First-principles data

Within r2SCAN+U+rVV10, Fr3Fe2Cl8 (C2/m) is found to have a second-order elastic constant C44 of 4.1 GPa, a second-order elastic constant C55 of 4.3 GPa, a second-order elastic constant C66 of 7.7 GPa, a second-order elastic constant C15 of -0.4 GPa, a second-order elastic constant C25 of 0.9 GPa and a second-order elastic constant C35 of 0.6 GPa.
Ca2Au2BiSb (Pm) was studied in r2SCAN+rVV10, where its volume equals 26.2 Å³ per atom.
Ba4SbS2 (No. 63) was studied in r2SCAN+rVV10, where its net magnetization equals 0.043 T and its spin polarization at the Fermi level equals 57 %.
Within r2SCAN, CaAcTcN4 (No. 11) is found to have a volume of 16.6 Å³ per atom.
Within r2SCAN+rVV10 shifted to the HSE06 gap, YCuSnSe3 (No. 11) is found to have a static refractive index n(0) of 3.14, an ion-clamped dielectric constant of 9.85, an index of refraction at 589 nm of 3.71, a Δn(λ → ∞) of 0.245, a double refraction for 589 nm light of 0.612 and an absorption threshold for vertical transitions at α = 1 μm⁻¹ of 2.15 eV.
Within r2SCAN+U, AgCuMnF6 (No. 102) is found to have a magnetic moment of 0.33 Bohr magnetons per atom.
Within r2SCAN, Ta5As4 (I4/m) is found to have an average atomic basin volume of tantalum from Bader analysis of 15.2 Å^3 and an average atomic basin volume of arsenic from Bader analysis of 22.6 Å^3.
La4GaCBi (Cmcm) was studied in r2SCAN, where its partial DOS of La 5d states at E_F per eV and La atom equals 0.22, its partial DOS of La 4f states at E_F per eV and La atom equals 0.042, its partial DOS of Ga 4s states at E_F per eV and Ga atom equals 0.019, its partial DOS of Ga 4p states at E_F per eV and Ga atom equals 0.59, its partial DOS of C 2p states at E_F per eV and C atom equals 0.059 and its partial DOS of Bi 6s states at E_F per eV and Bi atom equals 0.006.
Within r2SCAN+U, VO2 (Pnma) is found to have a compression modulus of 16 GPa. In the lab, VO2 (monoclinic M1, P21/c) shows a bulk modulus of 194 GPa (single crystal, 300 K, single-crystal XRD equation of state).
La4Bi2AsSe (P2/m) was studied in r2SCAN+rVV10, where its reflectance at 450 nm equals 36 %, its reflectance at 550 nm equals 34 %, its reflectance at 633 nm equals 32 % and its reflectance at 650 nm equals 33 %.
Within r2SCAN, SrCaAl4O8 (Imm2) is found to have an energy above hull (E_hull) of 7 meV per atom, a cohesive energy (E_coh) of 6.24 eV per atom and a mass density of 3.40 g/cc.
LiAgPb2Br6 (No. 146) was studied in r2SCAN+rVV10, where its energy offset between the first and second valence bands equals 0.00 eV.
ScMnCuSi2 (No. 119) was studied in r2SCAN, where its second-order elastic constant C11 equals 181 GPa, its second-order elastic constant C12 equals 65.6 GPa, its second-order elastic constant C13 equals 80.2 GPa, its second-order elastic constant C33 equals 210 GPa, its second-order elastic constant C44 equals 63.7 GPa and its second-order elastic constant C66 equals 61.0 GPa.
Within r2SCAN, Ag2GeS3 (No. 44) is found to have a r2SCAN E_g w/o SOC of 0.15 eV. When Ag2GeS3 (Cmc21) is measured, the band gap is 1.98 eV (optical absorption edge).
SrPuO5 (No. 15) was studied in r2SCAN, where its formation enthalpy equals -2.39 eV per atom.
V3Mn2Al3 (No. 71) was studied in r2SCAN, where its ε_2^inter(0.5 eV) equals 40, its ε_2^inter(0.75 eV) equals 31, its ε_2^inter(1 eV) equals 27, its ε_2^inter(1.25 eV) equals 24, its ε_2^inter(1.5 eV) equals 21 and its ε_2^inter(2 eV) equals 21.